Simulation summary

Within PBE+D3(BJ), W2S3Te (Imm2) is found to have a cell volume per atom of 19 A^3/atom. Within PET-OMat-S (machine-learned potential), spinel Cr$_{2}$MnS$_{4}$ (No. 227) (remark: not the ground state) is found to have a cell volume per atom of 19 A^3/atom. In experiments on Cr2MnS4 (Fd-3m), the volume is 18.45 Å³/atom (diffraction). Within CHGNet 0.3.0 (machine-learned potential), NaCl-type SrTe (ε_[111] = +2%, uniaxial) is found to have a cell volume per atom of 38 A^3/atom. Ga2Al2NAs3 (P-4m2) was studied in GFN1-xTB (tight binding), where its cell volume per atom equals 20 A^3/atom. rhombohedral CCaNSb (No. 160) (P = 1 GPa) was studied in DFT-PBEsol, where its cell volume per atom equals 22 A^3/atom. orthorhombic CuNiV (No. 44) (ε_[001] = -1.5%, uniaxial) was studied in DFT (LDA), where its cell volume per atom equals 11 A^3/atom. Within SCAN, Mg4 S1 Se1 Te2 (P4̄2m) ((001) in-plane biaxial strain of -1%) is found to have a cell volume per atom of 28 A^3/atom. Within PET-OMat-S+D3(BJ) (machine-learned potential), orthorhombic MoSe$_{6}$Te$_{2}$W$_{3}$ (No. 25) is found to have a cell volume per atom of 21 A^3/atom. Within rigid-ion Morse (force field), orthorhombic O$_{6}$Si$_{2}$Ti (No. 21) (-2% isotropic strain within the (001) plane) is found to have a cell volume per atom of 15 A^3/atom. AuCuSn2 (P-6m2) was studied in DFT-PBE, where its cell volume per atom equals 22 A^3/atom. orthorhombic Hf$_{2}$O$_{9}$Pb$_{3}$Zr (No. 25) was studied in WC, where its cell volume per atom equals 14 A^3/atom. Within DFT-PBEsol, Fe2P-type GePd$_{2}$ (-1.5% isotropic strain within the (0001) plane) is found to have a cell volume per atom of 15 A^3/atom. triclinic P$_{2}$PtSn$_{3}$ (No. 1) (-0.8% isotropic strain within the (001) plane) was studied in DFT-PBEsol, where its cell volume per atom equals 22 A^3/atom. hexagonal CaCdPb (No. 189) (ε_[1$\bar{1}$00] = +2%, uniaxial) was studied in DFT-PBEsol, where its cell volume per atom equals 27 A^3/atom. Within PET-OMat-S (machine-learned potential), orthorhombic GeO$_{4}$Sn (No. 65) is found to have a cell volume per atom of 11 A^3/atom. trigonal S$_{3}$SeZn$_{4}$ (No. 156) (P = 3 GPa) was studied in DFT-PBEsol, where its cell volume per atom equals 19 A^3/atom.